DFT results

* Ti₂N₂O (#139): PBEsol+U V/N 14.7 Å3/atom
* Mg₃Zn₄S₅Se₂ (#160): PBEsol+D3 V/N 21.0 Å3/atom
* AgPS (#62), +1.2% equibiaxial strain in (001): DFT-PBEsol V/N 20.3 Å3/atom
* ZrSn₂S₄Se₂ (#156), uniaxial strain ε = +1.5% along [112̄0]: r2SCAN+D3(BJ) V/N 24.0 Å3/atom
* FrPtH (Cmcm): PET-MAD-S 1.6 (machine-learned potential) V/N 27.4 Å3/atom
* CsKAgSb (P21/m), -2.4% biaxial strain in the (001) plane: r2SCAN+D3(BJ)+SOC V/N 36.2 Å3/atom
* In3AlAs2P2 (P3m1): DFT-PBEsol V/N 25.4 Å3/atom
* HfCuNi (#107): DFT-PBEsol V/N 14.2 Å3/atom
* ordered Be₂Zr₀.₅Ti₀.₅ (#71): DFT-PBEsol V/N 12.2 Å3/atom
* CsCl-type LuZn: PET-OMAD-S (machine-learned potential) V/N 20.1 Å3/atom; vs measured: volume = 21.27 Å³/atom (diffraction)
* Z phase (NbCrN), uniaxial strain ε = -2% along [001]: OFR2 V/N 10.8 Å3/atom; vs measured: unstrained NbCrN (P4/nmm): volume = 11.36 Å³/atom (diffraction)
* HfMoSe₃Te (#156): r2SCAN+rVV10 V/N 23.9 Å3/atom
* Ca₆PtAg (#38), uniaxial strain ε = +1.5% along [010]: PET-OMAD-S (machine-learned potential) V/N 31.1 Å3/atom
* MgZn₂S₃ (#156), pressure: 0.5 GPa: DFT-r2SCAN V/N 20.4 Å3/atom
* SrNiCuAl (#160): r2SCAN-L V/N 20.3 Å3/atom
* VRuIrGa (#216), pressure: 3 GPa: DFT (LDA) V/N 13.0 Å3/atom
* Mn₆N (#162), +0.8% equibiaxial strain in (0001): DFT-r2SCAN V/N 9.9 Å3/atom
* Ti2C (Fd-3m): PET-OMAD-S (machine-learned potential) V/N 13.0 Å3/atom
* MgZr₃O (#221): vdW-DF-cx V/N 18.1 Å3/atom
* LuZr₃Al₈ (#156): PET-OMat-S (machine-learned potential) V/N 18.1 Å3/atom
* ordered In₀.₂₅Ga₀.₇₅Te₀.₅Se₀.₅ (#160), -1% equibiaxial strain in (0001): r2SCAN+D3(BJ) V/N 28.2 Å3/atom
* Ga₃B₄P₇ (#119), pressure: 1.5 GPa: r2SCAN+rVV10 V/N 14.8 Å3/atom
* Co₃V₂O₈ (cobalt orthovanadate) (#2): DFT-r2SCAN V/N 12.1 Å3/atom; vs measured: Co3V2O8 (Cmce): volume = 11.07 Å³/atom (diffraction)
* In₂Al₂N₃P (#8), uniaxial strain ε = +1% along [001]: r2SCAN+D3(BJ)-ATM V/N 15.0 Å3/atom